Computed values

Cs2LiYBr6 (Fm-3m); r2SCAN+rVV10; volume: 32.9 Å³ per atom
Al1 F6 Tl3 (Fm-3m, cubic); DFT (r2SCAN); volume: 17.4 Å³ per atom
Be1 Se4 Zn3 (P-43m, cubic); r2SCAN+rVV10; volume: 21.0 Å³ per atom
YOI (C2/m); r2SCAN+D4; volume: 26.2 Å³ per atom
Al1 Lu1 Ni2 (Fm-3m, cubic); DFT (PBEsol); volume: 14.4 Å³ per atom
Sr2BiBr (R-3m); r2SCAN+rVV10; volume: 37.0 Å³ per atom
H2 Ta1 (Fm-3m, cubic); DFT (r2SCAN); volume: 7.7 Å³ per atom
Sr2BiI (R-3m); r2SCAN+rVV10; volume: 40.3 Å³ per atom
Bi1 O3 Sc1 (R3c, rhombohedral); DFT (r2SCAN); volume: 13.8 Å³ per atom [measured: Bi1 O3 Sc1 (C2): volume 13.73 Å³/atom (diffraction)]
eitelite Na2Mg(CO3)2; DFT (r2SCAN); volume: 10.4 Å³ per atom [measured: volume 10.52 Å³/atom (diffraction)]
Sr2SbBr (R-3m); r2SCAN+rVV10; volume: 36.1 Å³ per atom
Al3 Pt1 Sr1 (I4mm, tetragonal); DFT (r2SCAN); volume: 20.8 Å³ per atom